compound	symmetry	case	method	remark	result	measured
ordered LiTa₀.₅Nb₀.₅O₃	R3, #146	R3 site ordering, fraction of unlike pairs = 40%	GGA-PBE	doubtful: it includes the strain energy of another functional's geometry	energy difference ΔE with respect to the R3 arrangement having 70% dissimilar-atom pairs 98.39 meV per atom	-
NbTaN	P3m1, #156	-	PET-OMAD-S (machine-learned potential)	-	volume 13.2 Å3/atom	-
ordered TiPtSi₀.₅Ge₀.₅	P-4m2, #115	-	PET-OMAD-S (machine-learned potential)	-	minimum optical phonon frequency ω_min at the Γ point (imaginary modes negative) 105.0 cm⁻¹	-
ordered Cd₀.₇₅Zn₀.₂₅Se₀.₅Te₀.₅	Cm, #8	uniaxial strain ε = -3% along [001]	PET-OMat-S+D3(BJ) (machine-learned potential)	-	strain energy per atom 3.571 meV per atom; axial stress under uniaxial loading (tensile positive) -1.231 GPa	-
GeHf₂O₆	C222, #21	-	GGA-PBE	-	minimum optical phonon frequency ω_min at the Γ point (imaginary modes negative) -60.41 cm⁻¹	-
Zr₂Si₃C₃Sn₂	P3m1, #156	at 4 GPa	optB88-vdW	-	calculated bandgap energy 0.00 eV	-
Pt3Au5	P4mm	-	PET-OMat-S (machine-learned potential)	-	bulk modulus B 170 GPa	-
TaAlO₄	P-4m2, #115	-	LDA	-	E_form -3.12 eV/atom	-
MgAgZnGe	F-43m	-	optB88-vdW	doubtful: it includes the strain energy of another functional's geometry	E_form 0.06 eV/atom	-
InP	-	uniaxial strain ε = -3% along [110]	Vashishta (force field)	-	volume 25.0 Å3/atom	unstrained InP (F-43m): volume = 25.03 Å³/atom (diffraction)
ordered Sn₀.₅Ge₀.₅Te	R-3m, #166	-	GGA-PBE	-	E_form -0.17 eV/atom	-
MoSnCdO₆	P312, #149	-	LDA+U	-	volume 12.3 Å3/atom	-
ordered Cs₀.₅K₀.₅SnCl₃	P4/mmm, #123	-	PET-OMat-S+D3(BJ) (machine-learned potential)	-	volume 34.0 Å3/atom	-
alpha-MnTe	P6₃/mmc, #194	-	SevenNet-l3i5 (machine-learned potential)	doubtful: it relaxed to a cell whose proportions differ from the given one's by over 8%	volume 22.8 Å3/atom	volume = 25.08 Å³/atom (diffraction)
AlPtFeMn	F-43m, #216	-	MACE-MPA-0 (machine-learned potential)	-	Voigt–Reuss–Hill shear modulus 63.97 GPa; VRH-averaged elastic modulus E 171.7 GPa; stiffness matrix element C11 212.5 GPa; stiffness matrix element C12 166.0 GPa; stiffness matrix element C44 122.4 GPa; Voigt-Reuss-Hill Poisson ratio ν_VRH 0.342	-
AgRu₂Ta	Fm-3m, #225	at 5 GPa	GGA-PBE	-	density of electronic states g(E) within roughly 0.2 eV on either side of the Fermi level 1.343 states/eV per atom; average Fermi velocity 2.921 10⁵ m/s	-
SrCaNb2O6	P4/mmm	-	r²SCAN	doubtful: it includes the strain energy of another functional's geometry	E_form -3.09 eV/atom	-
cubic TiBaO₃	-	-	GGA-PBE	-	calculated bandgap energy 1.70 eV	band gap = 3.41 eV (thermal gap from high-temperature equilibrium conductivity (above 600 C), conductivity minimum vs PO2)
AlGa₂As₃	Imm2, #44	uniaxial strain ε = -0.8% along [010]	GGA-PBEsol	-	minimum optical phonon frequency ω_min at the Γ point (imaginary modes negative) 73.65 cm⁻¹	-
Al₆GaP₇	R3m, #160	-	MACE-MPA-0+D3(BJ) (machine-learned potential)	-	minimum optical phonon frequency ω_min at the Γ point (imaginary modes negative) 49.76 cm⁻¹	-
ZnCuS₂	Pmc2₁, #26	under uniaxial strain of -2.25% in the [100] direction, other dimensions fixed	PET-OMAD-S (machine-learned potential)	-	strain energy per atom 2.965 meV per atom; axial stress under uniaxial loading (tensile positive) -2.326 GPa	-
ordered AlP₀.₅As₀.₅	R3m, #160	biaxially strained by -1.2% in the (0001) plane	GFN1-xTB (tight binding)	-	volume 21.1 Å3/atom	-
BC8 Si	-	-	WC	-	volume 18.1 Å3/atom	volume = 18.26 Å³/atom (diffraction)
NiPS3	C2/m	+3.6% uniaxial strain along [010], other dimensions held	LDA	not the ground state	net magnetization 0.00 Bohr magnetons per atom	-
Sr2CoVO6	P4/mmm	at 16 GPa	GGA-PBEsol	-	cell length a 3.723 angstrom; unit-cell parameter c 7.293 angstrom; theoretical density 6.260 g/cm^3; average nearest-neighbor distance ⟨d_NN⟩ 1.979 angstrom; minimum first-shell coordination distance d_min of V 1.803 angstrom; longest V bond length in the first coordination shell 1.862 angstrom	-
MoTiN	I-4m2, #119	constrained to the WMoN lattice	r²SCAN	-	density of electronic states g(E) within roughly 0.2 eV on either side of the Fermi level 0.494 states/eV per atom	-
BeO	F-43m	-0.8% biaxial strain in the (111) plane	Tersoff (force field)	-	strain energy per atom 1.644 meV per atom; half-trace of the in-plane stress tensor (compression negative) -4.500 GPa	-
MnFePt2Ni4	C2/m	+1.5% uniaxial strain along [001]	GGA-PBEsol	-	density of electronic states g(E) within roughly 0.2 eV on either side of the Fermi level 0.737 states/eV per atom; spin polarization near E_F -39.57 %; largest local spin magnetic moment μ_spin 3.409 μ_B	-
Os₄YSb₁₂	Im-3, #204	-	PET-OMAD-S (machine-learned potential)	without LO-TO splitting	maximum zone-center phonon frequency (no LO-TO splitting) 206 cm⁻¹	-
WAu₂S₄	P-42m, #111	uniaxial strain ε = +3% along [110]	PET-OMat-S+D3(BJ) (machine-learned potential)	-	strain energy per atom 3.034 meV per atom; axial stress under uniaxial loading (tensile positive) 1.412 GPa	-
ZrHf2S4Se2	P3m1	+1% biaxial strain in the (0001) plane, other dimensions held	PBE+D3(BJ)	-	conduction-band effective mass 0.57 mₑ	-
spinel CdY₂S₄	Fd-3m, #227	biaxially strained by -1.5% in the (001) plane	r²SCAN	-	conduction-band effective mass 0.26 mₑ	-